GGA-PBE predicts that an ultrathin sheet of SnGeS4 (uniaxially strained in-plane by -2%, normal to a shortest lattice vector) has a lattice parameter a of 3.590 angstrom, a b of 6.074 angstrom, an avg. NN distance r_NN of 2.458 angstrom, a vertical height h between the lowest and highest atoms of 2.923 angstrom, a min. S–1NN distance of 2.418 angstrom and a longest S bond length in the first coordination shell of 2.568 angstrom.
When unstrained CdTe (cubic, F-43m) is measured, the density is 5.85 g/cm³. When unstrained CdTe (zincblende, F-43m) is measured, a = 6.481 Å (300 K). GGA-PBE gives CdTe (-1.5% [111] uniaxial strain) a lattice parameter a of 6.604 angstrom, a ρ of 5.536 g/cm3, an avg. NN distance r_NN of 2.851 angstrom, a min. Te–1NN distance of 2.851 angstrom, a longest Te bond length in the first coordination shell of 2.863 angstrom and a mean lateral strain ε_lat of 0.421 %.
SevenNet-0 (machine-learned potential) predicts that Sn4GePb7 (Cm) has a mean atomic volume of 40 Å^3/atom.
r²SCAN predicts that Cd5PbS5Se (P3m1, trigonal) (under an applied pressure of 0.5 GPa) has a calculated minimum direct energy gap of 1.254 eV.
GGA-PBEsol predicts that an ultrathin sheet of Bi2InSbSe6 (remark: doubtful) has an ionization potential of 5.5 eV.
GGA-PBE predicts that Ga2PSb (P-4m2, tetragonal) (at the lattice parameters of In2PSb) has a minimum optical phonon frequency ω_min at the Γ point (imaginary modes negative) of 72.86 cm⁻¹.
GGA-PBEsol predicts that KMg2Ga (F-43m, cubic) has a ΔE_f of 0.2 eV per atom.
PBE+D3(BJ) gives Al2PBr (Cm, monoclinic) a ΔE_f of -0.4 eV per atom.
HSEsol predicts that orthorhombic perovskite SrZrO3 (Pnma, orthorhombic) (-1.5% [010] uniaxial strain) has a calculated band gap of 5.4 eV.
DFT-LDA predicts that NbRu2Al (P4/mmm, tetragonal) (under +6.75% shear between [110] and [001]) (remark: without LO-TO splitting) has an ω_max(Γ) of 383 cm⁻¹.
GGA-PBE gives KAgO (F-43m, cubic) a ΔE_f of -0.4 eV per atom.
SCAN predicts that SnGeO4 (P2/c) (+2% biaxial strain in the (001) plane, other dimensions held) (remark: doubtful) has a harmonic average of the effective mass of holes over crystal directions of 3.760 m0.
GGA-PBE predicts that In2GaAlO6 (P-6m2, hexagonal) (under biaxial strain of -1.5% in the (0001) plane) has an effective mass of electrons of 0.23 m0.
GGA-PBEsol gives InGaAlN3 (Cm) (Cm order with 71% unlike pairs) a lattice parameter a of 10.84 angstrom, a b of 3.247 angstrom, a unit cell dimension c of 4.622 angstrom, a ρ of 5.724 g/cm3 and an avg. NN distance r_NN of 1.942 angstrom.
GGA-PBEsol gives 4H-BaRuO3 (P6_3/mmc, hexagonal) (remark: doubtful) a D(E) averaged from about 0.4 eV below to about 0.4 eV above E_F of 0.598 states/eV per atom.
MS2 predicts that an ultrathin sheet of Bi5SbSeTe8 (isotropic in-plane strain of -1%) has a harmonic average of the effective mass of holes over crystal directions of 0.597 m0, a ΔE vs. the undeformed cell of 1.552 meV atom⁻¹ and an average in-plane stress (tensile positive) of -0.766 N/m.
GFN1-xTB (tight binding) predicts that Mo4S3Se4Te (P3m1, trigonal) (remark: doubtful: it relaxed to a cell whose proportions differ from the given one's by over 8%) has a calculated band gap of 0.3 eV.
MACE-MPA-0 (machine-learned potential) predicts that ZrNb3O8 (Cmmm, orthorhombic) has a minimum optical phonon frequency ω_min at the Γ point (imaginary modes negative) of 80.57 cm⁻¹.
MEAM (force field) predicts that Fe2Co3Ni3 (Pmmm, orthorhombic) has a bulk modulus of 206 GPa.
MACE-MPA-0 (machine-learned potential) predicts that PdNiBi2 (P-3m1) has a ΔE_f of -0.2 eV per atom.
Experiment gives Fe (γ (fcc)) an ordered moment of 0.7 μB (for Fe, precipitates in fcc copper, 1.5-4.6 K, neutron diffraction). GGA-PBE gives Fe (I4/mmm) a D(E) averaged from about 0.4 eV below to about 0.4 eV above E_F of 1.285 states/eV per atom and a maximum local spin moment of 1.566 Bohr magnetons.
GGA-PBEsol gives Ga5Al2PAs6 (R3m, rhombohedral) a lattice parameter a of 3.987 angstrom, a unit cell dimension c of 68.31 angstrom, a ρ of 4.678 g/cm3 and an avg. NN distance r_NN of 2.432 angstrom.
optB88-vdW predicts that Ni3Sn2Sb2 (C2/m, monoclinic) has a ΔE_f of -0.1 eV per atom.
Experimentally, Ga4PAs3 (alloy, F-43m) has a band gap of 1.72 eV (film, photoluminescence). GW (G0W0 from PBE) gives Ga4PAs3 (R3m, rhombohedral) a calculated minimum direct energy gap of 1.279 eV.
r²SCAN predicts that an ultrathin sheet of VMoO5 (remark: doubtful) has a maximum local spin moment of 0.628 Bohr magnetons.
GGA-PBEsol gives TaNbAsP (Imm2, orthorhombic) (under biaxial strain of +1% in the (100) plane, other dimensions fixed) a ΔE vs. the undeformed cell of 4.354 meV atom⁻¹ and a ⟨σ_∥⟩ (tension positive) of 4.142 GPa.
SevenNet-0 (machine-learned potential) predicts that Sr2NbSnO6 (P4/mmm, tetragonal) has a Hill shear modulus of 69.86 GPa, a Hill Young's modulus E_H of 179.8 GPa, a stiffness matrix element C11 of 275.4 GPa, a stiffness matrix element C12 of 65.05 GPa, a stiffness matrix element C13 of 76.51 GPa and a stiffness matrix element C33 of 276.2 GPa.
SevenNet-l3i5 (machine-learned potential) predicts that Ga3P2N (Cc, monoclinic) (-0.8% [010] uniaxial strain) has a ΔE vs. the undeformed cell of 0.370 meV atom⁻¹ and a longitudinal stress in uniaxial tension (+) or compression (−) of -0.851 GPa.
r²SCAN gives InGaAl2S6 (P-3m1, trigonal) an effective mass of electrons of 0.48 m0.
CHGNet 0.3.0+D3(BJ) (machine-learned potential) gives YF3 (Pm-3m, cubic) a minimum optical phonon frequency ω_min at the Γ point (imaginary modes negative) of 35.15 cm⁻¹.
When Ag2Se (P212121) is measured, the volume is 19.86 Å³/atom (290 K, diffraction). GGA-PBEsol gives Ag2Se (Cmce, orthorhombic) a mean atomic volume of 20 Å^3/atom.
MACE-MPA-0 (machine-learned potential) gives ZrWO5 (I4mm, tetragonal) (under an applied pressure of 5 GPa) a mean atomic volume of 19 Å^3/atom.